Within r2SCAN meta-GGA, BaIn2Ga2 (I4/mmm) (+3.6% biaxial strain in the (110) plane) is found to have a lattice parameter a of 4.827 angstrom, a unit cell dimension c of 11.71 angstrom, a density of 6.176 g/cm3, a mean distance to the closest neighbouring atom of 2.928 angstrom, a shortest Ba–neighbor distance in the first coordination shell of 3.569 angstrom and a longest Ba bond length in the first coordination shell of 3.793 angstrom. SnSi₄C (Cm, #8) was studied in r2SCAN meta-GGA, where its lattice parameter a equals 6.406 angstrom, its unit-cell parameter b equals 3.723 angstrom, its unit cell dimension c equals 9.419 angstrom, its density equals 3.593 g/cm3, its mean distance to the closest neighbouring atom equals 2.188 angstrom and its mean interatomic distance between tin and its 4 nearest neighbouring atoms equals 2.500 angstrom. Ge₂N₂O (Imm2, #44) (+1.6% (001) biaxial strain) was studied in r2SCAN meta-GGA, where its lattice parameter a equals 3.119 angstrom, its unit-cell parameter b equals 9.378 angstrom, its unit cell dimension c equals 4.809 angstrom, its density equals 4.468 g/cm3, its mean distance to the closest neighbouring atom equals 1.796 angstrom and its shortest Ge–neighbor distance in the first coordination shell equals 1.766 angstrom. CaTe (P6₃/mmc, #194) was studied in r2SCAN meta-GGA, where its lattice parameter a equals 4.454 angstrom, its unit cell dimension c equals 7.637 angstrom, its density equals 4.244 g/cm3, its mean distance to the closest neighbouring atom equals 3.203 angstrom and its mean interatomic distance between calcium and its 6 nearest neighbouring atoms equals 3.203 angstrom. In experiments on CaTe (B1, Fm-3m), the density is 4.33 g/cm³. SrCaS₆ (P-4, #81) was studied in r2SCAN meta-GGA, where its lattice parameter a equals 6.676 angstrom, its unit cell dimension c equals 3.867 angstrom, its density equals 3.083 g/cm3 and its mean distance to the closest neighbouring atom equals 2.319 angstrom. AgInS₂ (Pmn2₁, #31) was studied in r2SCAN meta-GGA, where its lattice parameter a equals 4.139 angstrom, its unit-cell parameter b equals 8.314 angstrom, its unit cell dimension c equals 5.802 angstrom, its density equals 4.770 g/cm3, its mean distance to the closest neighbouring atom equals 2.450 angstrom and its mean interatomic distance between sulfur and its 4 nearest neighbouring atoms equals 2.534 angstrom. In the lab, AgInS2 (chalcopyrite, I-42d) shows a density of 5 g/cm³ (X-ray). Within r2SCAN meta-GGA, Rh₃P₂ (P-4m2, #115) is found to have a lattice parameter a of 3.345 angstrom, a unit cell dimension c of 6.204 angstrom, a density of 8.867 g/cm3 and a mean distance to the closest neighbouring atom of 2.316 angstrom. Within r2SCAN meta-GGA, Sr2TiSnO6 (C2/m) is found to have a lattice parameter a of 9.726 angstrom, a unit-cell parameter b of 5.620 angstrom, a unit cell dimension c of 5.651 angstrom, a density of 5.778 g/cm3, a mean distance to the closest neighbouring atom of 2.085 angstrom and a lattice angle β of the conventional cell of 125.4 deg. Within r2SCAN+D3(BJ), 1T-TaSe2 (P-3m1) is found to have a lattice parameter a of 3.482 angstrom, a unit cell dimension c of 6.279 angstrom, a density of 8.538 g/cm3 and a mean distance to the closest neighbouring atom of 2.590 angstrom. Experimentally, it has a = 3.475, c = 6.278 Å (powder XRD) and a density of 8.569 g/cm³ (1T). Within r2SCAN meta-GGA, Ca₄SeTe₃ (Cmmm, #65) (uniaxial [010] strain of +1.5%) is found to have a lattice parameter a of 8.859 angstrom, a unit-cell parameter b of 12.73 angstrom, a unit cell dimension c of 4.424 angstrom, a density of 4.140 g/cm3, a mean distance to the closest neighbouring atom of 3.110 angstrom and a shortest Te–neighbor distance in the first coordination shell of 3.131 angstrom. HfZrCN (R3m, #160) was studied in r2SCAN meta-GGA, where its lattice parameter a equals 3.264 angstrom, its unit cell dimension c equals 16.02 angstrom, its density equals 9.967 g/cm3 and its mean distance to the closest neighbouring atom equals 2.296 angstrom. Within r2SCAN meta-GGA, scheelite SrWO₄ (I4₁/a, #88) is found to have a lattice parameter a of 5.431 angstrom, a unit cell dimension c of 11.93 angstrom, a density of 6.330 g/cm3, a mean distance to the closest neighbouring atom of 1.918 angstrom, a shortest Sr–neighbor distance in the first coordination shell of 2.578 angstrom and a longest Sr bond length in the first coordination shell of 2.616 angstrom. Measurements on it find a = 5.4, c = 11.9 Å (tetragonal) and a density of 6.35 g/cm³ (scheelite, calculated from X-ray cell). La2Y2O4TeSe (Amm2) (-1% biaxial strain in the (001) plane) was studied in r2SCAN meta-GGA, where its lattice parameter a equals 5.565 angstrom, its unit-cell parameter b equals 5.566 angstrom, its unit cell dimension c equals 12.76 angstrom, its density equals 6.102 g/cm3, its mean distance to the closest neighbouring atom equals 2.495 angstrom and its shortest Y–neighbor distance in the first coordination shell equals 2.236 angstrom. Hf₂InN (P6₃/mmc, #194) (+2% (11-20) biaxial strain) was studied in r2SCAN meta-GGA, where its lattice parameter a equals 3.274 angstrom, its unit cell dimension c equals 15.07 angstrom, its density equals 11.72 g/cm3, its mean distance to the closest neighbouring atom equals 2.468 angstrom, its shortest Hf–neighbor distance in the first coordination shell equals 2.247 angstrom and its longest Hf bond length in the first coordination shell equals 2.288 angstrom. When unstrained Hf2InN (Cr2AlC type, P63/mmc) is measured, c = 14.74 Å. Pb₂SnSTeSe (Imm2, #44) was studied in HSE06 hybrid DFT, where its lattice parameter a equals 7.574 angstrom, its unit-cell parameter b equals 13.25 angstrom, its unit cell dimension c equals 4.343 angstrom, its density equals 7.177 g/cm3, its mean distance to the closest neighbouring atom equals 2.963 angstrom and its lattice angle β of the conventional cell equals 125.0 deg. Rb₂CdF₄ (I4/mmm, #139) was studied in r2SCAN meta-GGA, where its lattice parameter a equals 4.410 angstrom, its unit cell dimension c equals 13.90 angstrom, its density equals 4.413 g/cm3, its mean distance to the closest neighbouring atom equals 2.356 angstrom, its shortest Cd–neighbor distance in the first coordination shell equals 2.205 angstrom and its longest Cd bond length in the first coordination shell equals 2.212 angstrom. Measurements on it find a = 4.414, c = 13.98 Å (K2NiF4 type). In₂TeSe (Cm, #8) (uniaxial [010] strain of +2%) was studied in HSE06+D3, where its lattice parameter a equals 11.66 angstrom, its unit-cell parameter b equals 4.305 angstrom, its unit cell dimension c equals 5.250 angstrom, its density equals 5.787 g/cm3, its mean distance to the closest neighbouring atom equals 2.728 angstrom and its shortest In–neighbor distance in the first coordination shell equals 2.678 angstrom. Ga₆AlAsSb₆ (Imm2, #44) (uniaxial [100] strain of +1%) was studied in HSE06 hybrid DFT, where its lattice parameter a equals 4.339 angstrom, its unit-cell parameter b equals 30.08 angstrom, its unit cell dimension c equals 6.046 angstrom, its density equals 5.264 g/cm3, its mean distance to the closest neighbouring atom equals 2.608 angstrom and its shortest Al–neighbor distance in the first coordination shell equals 2.548 angstrom. Within r2SCAN meta-GGA, PtNi₂Cu₃ (P-6m2, #187) is found to have a lattice parameter a of 2.585 angstrom, a unit cell dimension c of 12.46 angstrom, a density of 11.59 g/cm3 and a mean distance to the closest neighbouring atom of 2.501 angstrom. Within r2SCAN meta-GGA, BaMgS2O8 (R-3) is found to have a lattice parameter a of 4.903 angstrom, a unit cell dimension c of 21.96 angstrom, a density of 3.854 g/cm3, a mean distance to the closest neighbouring atom of 1.645 angstrom, a shortest Ba–neighbor distance in the first coordination shell of 2.873 angstrom and a longest Ba bond length in the first coordination shell of 3.052 angstrom. Within r2SCAN meta-GGA, In₂AlN₃ (I-4m2, #119) is found to have a lattice parameter a of 3.371 angstrom, a unit cell dimension c of 14.46 angstrom, a density of 6.036 g/cm3, a mean distance to the closest neighbouring atom of 2.039 angstrom, a shortest N–neighbor distance in the first coordination shell of 1.934 angstrom and a longest N bond length in the first coordination shell of 2.154 angstrom. V₂Mn (I4/mmm, #139) was studied in r2SCAN meta-GGA, where its lattice parameter a equals 2.874 angstrom, its unit cell dimension c equals 8.810 angstrom, its density equals 7.157 g/cm3, its mean distance to the closest neighbouring atom equals 2.474 angstrom, its shortest Mn–neighbor distance in the first coordination shell equals 2.474 angstrom and its longest Mn bond length in the first coordination shell equals 2.474 angstrom. LaCo₂In₂B (P4/mmm, #123) was studied in r2SCAN meta-GGA, where its lattice parameter a equals 4.145 angstrom, its unit cell dimension c equals 6.082 angstrom, its density equals 7.903 g/cm3 and its mean distance to the closest neighbouring atom equals 2.408 angstrom. In₂NP (P3m1, #156) was studied in r2SCAN meta-GGA, where its lattice parameter a equals 3.852 angstrom, its unit cell dimension c equals 12.64 angstrom, its density equals 5.613 g/cm3, its mean distance to the closest neighbouring atom equals 2.293 angstrom, its shortest N–neighbor distance in the first coordination shell equals 2.155 angstrom and its longest N bond length in the first coordination shell equals 2.291 angstrom.